Simulation summary

HSE06 predicts that tetragonal CuAgBr2 (No. 115) has a calculated bandgap of 1.98 eV.
HSE06 with spin-orbit coupling gives rhombohedral InNaSe2 (No. 166) an Eg,dir − Eg (HSE06+SOC) of 0.22 eV and a HSE06 energy gap without minus with spin-orbit interaction of 0.05 eV.
r2SCAN+U predicts that monoclinic Co2Fr5O7 (No. 7) has an average volume per atom of 25.5 Å³ per atom.
r2SCANh predicts that tetragonal magnesium selenide (MgSe) (No. 136) has a calculated minimum vertical gap between the valence and conduction bands of 3.84 eV, a crystal density of 3.14 g/cm³ and an energy relative to competing phases of 30 meV per atom. Experimentally, MgSe (cubic) has a density of 4.2 g/cm³. Experimentally, MgSe (zincblende, F-43m) has a band gap of 4.0 eV.
r2SCAN predicts that NiCoO2 (P4/mmm) has a crystal density of 6.71 g/cm³, an energy relative to competing phases of 74 meV per atom and an energy of cohesion of 4.88 eV/atom.
HSE06 predicts that monoclinic YSiF7 (No. 4) has a calculated bandgap of 10.18 eV.
HSE06 predicts that monoclinic ZrPbBaO4 (No. 8) has a calculated bandgap of 3.12 eV.
r2SCAN gives rhombohedral BiRh4Mg2Lu (No. 166) a ΔHf of -0.58 eV/atom.
r2SCAN gives tetragonal Bi2EuO4Cl (No. 123) an average volume per atom of 17.1 Å³ per atom. As measured, Bi2EuO4Cl (P4/mmm) has a volume of 16.82 Å³/atom (diffraction).
r2SCAN+rVV10 predicts that rhombohedral BiTlGe3Te5 (No. 160) has a ΔHf of -0.14 eV/atom.
HSEsol gives orthorhombic AlCsPoTe (No. 24) a ΔHf of -0.80 eV/atom.
HSE06 predicts that monoclinic SnCs4SeCl4 (No. 11) has a calculated minimum vertical gap between the valence and conduction bands of 2.50 eV.
HSE06 gives hexagonal PaCsF6 (No. 194) a calculated bandgap of 6.89 eV.
r2SCAN predicts that monoclinic Cs2SiSe4 (No. 12) has a crystal density of 3.96 g/cm³, an energy relative to competing phases of -24 meV per atom and an energy of cohesion of 3.35 eV/atom.
r2SCAN predicts that orthorhombic VCa2O4 (No. 64) has a ΔHf of -3.07 eV/atom.
HSE06 gives orthorhombic CuNa2N (No. 62) an average volume per atom of 15.2 Å³ per atom.
r2SCAN gives tetragonal Pb2Pd2Sr (No. 139) an average volume per atom of 25.9 Å³ per atom.
r2SCAN predicts that rhombohedral KScS2O8 (No. 146) has a r2SCAN electronic dielectric constant of 2.51.
PBE predicts that rhombohedral PaSr2P2 (No. 166) has a ΔHf of -1.01 eV/atom.
r2SCAN predicts that LiNi2CuB2 (P21) has a net magnetization of 0.00 μ_B/atom.
r2SCAN+U+rVV10 predicts that monoclinic CrNa2Cl4 (No. 14) has a maximum atomic magnetic moment μ_max of 3.45 μB, a saturation magnetisation μ_0M_s of 0.00 T and an energy of the lowest non-ferromagnetic order relative to the ferromagnetic state of -2 meV per magnetic atom.
r2SCAN+rVV10 predicts that triclinic ScO2H2Br (No. 2) has a net magnetization of 0.00 μ_B/atom.
r2SCAN predicts that Ce2NiAs2 (P63/mmc) has a ΔHf of -1.37 eV/atom.
r2SCAN+D4 predicts that claudetite (As2O3) (P21/c) has a calculated minimum vertical gap between the valence and conduction bands of 3.68 eV. In the lab, it shows a band gap of 4.0 eV (monoclinic).